PET-MAD-S 1.6 (machine-learned potential) gives LuSbN2F2 (P-4m2) a cell volume per atom of 13 Å3/atom.
DFT (r2SCAN) predicts that Ga2PAs (P3m1) (at 1.5 GPa) has a cell volume per atom of 21 Å3/atom.
DFT (r2SCAN) gives SiO2 (P6222) (-1.2% biaxial strain in the (10-10) plane) a cell volume per atom of 14 Å3/atom. As measured, unstrained SiO2 (P6222) has a volume of 13.23 Å³/atom (diffraction).
DFT-PBEsol gives α-Sr2CrO4 a cell volume per atom of 13 Å3/atom. Experimentally, Sr2CrO4 (Pna21) has a volume of 14.80 Å³/atom (diffraction).
MACE-MPA-0 (machine-learned potential) predicts that TaCoGe2Si2 (R3m) has a cell volume per atom of 16 Å3/atom.
SevenNet-l3i5 (machine-learned potential) gives NiZnSn2 (P-3m1) (-3% biaxial strain parallel to (0001)) a cell volume per atom of 19 Å3/atom.
PET-OMat-S (machine-learned potential) gives Cd3ZnSeTe3 (R3m) a cell volume per atom of 33 Å3/atom.
DFT-PBE gives HfZr3O8 (Pmm2) a cell volume per atom of 11 Å3/atom.